DFT results

At the MACE-MPA-0 (machine-learned potential) level, Ga4SnSb2Se (I-42m) shows a bulk modulus B_0 of 45 GPa.
At the DFT-HSE06 level, ZrAuIn (P-42m, tetragonal) shows a calculated energy band gap of 0.0 eV.
According to DFT-HSE06, TiSn2S6 (P-31m, trigonal) has a calculated E_g (direct) of 1.166 eV.
At the PET-MAD-S 1.6 (machine-learned potential) level, RaAs2O6 (P-31m, trigonal) shows a bulk modulus B_0 of 106 GPa.
According to DFT-HSE06, Pb4SnSe5 (R-3m, rhombohedral) has a lattice parameter a of 4.337 Å, a c-axis lattice parameter of 53.19 Å, a density of 7.718 g/cc, an average nearest-neighbor distance ⟨d_NN⟩ of 3.061 Å, a shortest Sn–X distance (X in the first shell) of 3.022 Å and a d_max from Sn to its first coordination shell of 3.022 Å.
According to DFT-HSE06, NiRh7Pd2 (C2, monoclinic) (+1.6% biaxial strain in the (001) plane) has a calculated energy band gap of 0.0 eV.
According to r2SCAN+rVV10, V4C2AsSe (P-6m2, hexagonal) has a formation energy from the elements of -0.7 eV atom⁻¹.
According to GFN1-xTB (tight binding), HfTiVN4 (Cmc21, orthorhombic) (remark: doubtful: it relaxed to a cell whose proportions differ from the given one's by over 8%) has a minimum optical phonon frequency ω_min at the Γ point (imaginary modes negative) of -75.54 1/cm.
At the DFT-PBEsol level, Sc2S3 (Fddd) (+2.4% biaxial strain in the (001) plane) shows an average volume per atom of 21 Å³ per atom.
At the DFT-PBEsol level, MnRh2TeO8 (P2/m, monoclinic) (remark: doubtful) shows a formation energy from the elements of -1.1 eV atom⁻¹.
At the DFT-r2SCAN level, Pb2MgSe3 (Immm, orthorhombic) (+3% biaxial strain in the (001) plane, other dimensions held) shows an electron effective mass m* of 0.22 m_0.
At the DFT-r2SCAN level, Ni3Sb (Pm-3m, cubic) shows a bulk modulus B_0 of 186 GPa.
At the PBEsol+DMFT level, Mo3GeSi5 (I4mm, tetragonal) shows a largest long-lived d-shell local moment in the paramagnetic state of 0.059 Bohr magnetons, a max. d-shell μ_inst of 1.682 Bohr magnetons and a quasi-particle mass in units of the bare band mass of 1.057.
At the DFT-HSE06 level, NaCdCl3 (R-3) shows a calculated E_g (direct) of 5.350 eV.
At the DFT-PBEsol level, Fe2Au3Ge (P63/mmc, hexagonal) shows an average volume per atom of 17 Å³ per atom.
When VPd3 (I4/mmm) is measured, the volume is 14.34 Å³/atom (diffraction). At the DFT-HSE06 level, VPd3 (P63/mmc, hexagonal) (remark: doubtful) shows an average volume per atom of 15 Å³ per atom.
At the optPBE-vdW level, Cd3S2Te (P-3m1) shows a calculated energy band gap of 0.0 eV.
At the DFT-PBEsol level, Ag2NiGeSe4 (I-4) (spins ferromagnetic) shows an average volume per atom of 23 Å³ per atom.
At the BEEF-vdW level, Mn2IrCo2PdGa2 (Fmm2, orthorhombic) (remark: doubtful: it includes the strain energy of another functional's geometry) shows a formation energy from the elements of -0.3 eV atom⁻¹.
At the vdW-DF2 level, WAlSe4 (Pmmm, orthorhombic) shows a calculated energy band gap of 0.0 eV.
According to r2SCAN+rVV10, SrVI4 (P2/m) (remark: doubtful: it includes the strain energy of another functional's geometry) has a formation energy from the elements of -1.6 eV atom⁻¹.
According to r2SCAN+rVV10, Ni5O8 (F-43m, cubic) (remark: doubtful) has an average volume per atom of 10 Å³ per atom.
As measured, unstrained PtNi3 (Cu3Au type (L1_2), ordered, Pm-3m) has a saturation moment per atom of 0.38 μB (annealed, ordered; extrapolated to 0 K). According to DFT-r2SCAN, L12 PtNi3 (-1% biaxial strain in the (111) plane) (remark: doubtful) has a magnetic moment of 0.7 μB per atom.
At the DFT-r2SCAN level, CaS2 (P-3m1) (remark: doubtful: it includes the strain energy of another functional's geometry) shows a formation energy from the elements of -0.8 eV atom⁻¹.